Computed values

formula & space group & case & method & remark & result & measured \\
\hline
ordered ScTe$_{0.5}$Se$_{0.5}$ & P3m1 & under biaxial strain of +1.6% in the (0001) plane & vdW-DF2 & doubtful: the average over energy may be far from the value at the Fermi level itself, and can even change the other way & density of states within about 0.4 eV of the Fermi level 0.619 states/eV per atom & - \\
hexagonal-diamond Ge & - & uniaxial strain ∥ [11$\bar{2}$0]: +1.6% & PET-OMat-S (machine-learned potential) & - & lowest optical phonon at the zone centre (negative if imaginary) 48.49 cm⁻¹ & - \\
Ge$_{8}$SSe$_{3}$Te$_{4}$ & Pm & - & DFT (LDA) & - & computed band gap 0.3 eV & - \\
SrTi$_{2}$SnS$_{6}$ & P4/mmm & - & DFT-PBEsol & - & formation energy -1.1 eV/atom & - \\
HfVS$_{4}$ & P$\bar{3}$m1 & - & DFT (LDA) & - & magnetic moment 0.2 μB/atom & - \\
Ca$_{3}$PbSe & Pm$\bar{3}$m & at 1 GPa & rSCAN & doubtful: the gap is so narrow that the bands may be crossed or inverted & computed smallest direct gap 0.072 eV & - \\
PbGeSSe & Pm & - & LAK & doubtful: it includes the strain energy of another functional's geometry & formation energy -0.4 eV/atom & - \\
FeRhPd2 & Fm-3m & - & MACE-MPA-0 (machine-learned potential) & - & volume 15 Å³/atom & - \\
BeSO4 & I-4 & -3% uniaxial strain along [110] & DFT-PBEsol & - & energy relative to the unstrained cell 2.350 meV/atom; uniaxial stress, positive in tension -1.593 GPa & - \\
In2Ga2SSe3 & P3m1 & -1% biaxial strain in the (0001) plane & PBE+D3(BJ) & - & hole mass (harmonic mean over directions) 0.335 m_e; energy relative to the unstrained cell 1.665 meV/atom; mean in-plane stress, positive in tension -0.955 GPa & - \\
CuPt-ordered GaAlAs2 & R3m & +3% uniaxial strain along [0001] & GFN1-xTB (tight binding) & - & energy relative to the unstrained cell 5.903 meV/atom; uniaxial stress, positive in tension 2.742 GPa & - \\
MnGa$_{2}$Al & Fm$\bar{3}$m & in the unit cell of MnPt$_{2}$Al & rSCAN & - & density of states within about 0.2 eV of the Fermi level 0.414 states/eV per atom; mean Fermi velocity 7.835 10⁵ m/s; spin polarisation near the Fermi level -32.93 %; largest spin moment on one atom 3.773 μB & - \\
AuCuCd2Pb2 & F222 & -3% uniaxial strain along [001] & DFT-PBE & - & volume 23 Å³/atom & - \\
wurtzite BeTe & P63mc & -1.5% biaxial strain in the (0001) plane & DFT-PBEsol & - & computed smallest direct gap 2.875 eV & unstrained BeTe (zinc blende, F-43m): smallest direct gap = 4.1 eV (300 K, optical reflection) \\
Sr$_{2}$HfTiO$_{6}$ & P4/mmm & +3% [100] uniaxial strain, lateral dimensions fixed & DFT-PBE & - & electron effective mass 0.63 m_e & - \\
MoVTe$_{4}$ & P$\bar{6}$m2 & - & DFT (LDA) & - & density of states within about 0.2 eV of the Fermi level 0.427 states/eV per atom; spin polarisation near the Fermi level -12.94 %; largest spin moment on one atom 0.669 μB & - \\
6H-CdI2 & P3m1 & - & r2SCAN+D4 & - & computed smallest direct gap 2.862 eV & CdI2 (P63mc): smallest direct gap = 3.8 eV (at an unstated temperature, by optical reflectivity, on a single crystal) \\
CsFeMo2O8 & P-3m1 & - & DFT (r2SCAN) & - & magnetic moment 0.4 μB/atom & - \\
cinnabar-type HgSe & P3$_{2}$21 & under biaxial strain of +2.25% in the (0001) plane & PET-MAD-S 1.6+D3(BJ) (machine-learned potential) & - & volume 27 Å³/atom & unstrained HgSe (F-43m): volume = 27.98 Å³/atom (diffraction) \\
RuNiSnSi & Pmn2$_{1}$ & +2.4% biaxial strain parallel to (100), zero out-of-plane strain & DFT (LDA) & - & density of states within about 0.2 eV of the Fermi level 0.481 states/eV per atom & - \\
In$_{2}$GaAlO$_{6}$ & Cm & under biaxial strain of -1% in the (001) plane & HSE06@PBE & - & computed band gap 3.4 eV & - \\
ordered WSe$_{1.75}$Te$_{0.25}$ & P3m1 & - & PBE0@PBE & - & computed smallest direct gap 2.459 eV & - \\
Cd$_{3}$Mg$_{4}$O$_{7}$ & Imm2 & uniaxial strain ∥ [010]: +0.5% & DFT (r2SCAN) & - & volume 14 Å³/atom & - \\
W4S3Se5 & Pm & +1.2% shear strain between [010] and [001] & GFN1-xTB (tight binding) & - & computed smallest direct gap 1.618 eV & - \\
TaSiC$_{2}$ & P6$_{3}$mc & in the unit cell of TiSiC$_{2}$ & DFT-PBE & - & computed band gap 0.0 eV & - \\
BiSbTe$_{3}$ & - & freestanding sheet, under an in-plane biaxial strain of -0.75% & PBE+D3 & doubtful: the k-points may have missed a band edge, or a crossing of bands & ionization potential 4.4 eV & - \\
Hf$_{2}$ZrTiO$_{8}$ & C222 & - & DFT-PBE & - & formation energy -3.4 eV/atom & - \\
Cu & - & - & WC & - & density of states within about 0.2 eV of the Fermi level 0.286 states/eV per atom; mean Fermi velocity 11.34 10⁵ m/s & - \\
LiScTa & P6$_{3}$/mmc & - & PET-OMat-S (machine-learned potential) & - & shear modulus (Hill average) 28.63 GPa; Young's modulus (Hill average) 75.39 GPa; elastic constant C11 93.82 GPa; elastic constant C12 47.39 GPa; elastic constant C13 40.62 GPa; elastic constant C33 195.2 GPa & - \\
MoSSe & P$\bar{6}$m2 & under biaxial strain of -1.6% in the (0001) plane & HSE06@PBE & - & computed smallest direct gap 1.710 eV & - \\
ordered NiCl$_{1.5}$Br$_{0.5}$ & C2/m & +3% biaxial strain parallel to (001), zero out-of-plane strain & DFT (LDA) & doubtful & electron effective mass 1.24 m_e & - \\
ordered Hg$_{0.5}$Zn$_{0.5}$Te & R3m & under biaxial strain of -1.2% in the (0001) plane & Stillinger-Weber (force field) & - & lowest optical phonon at the zone centre (negative if imaginary) 45.97 cm⁻¹ & - \\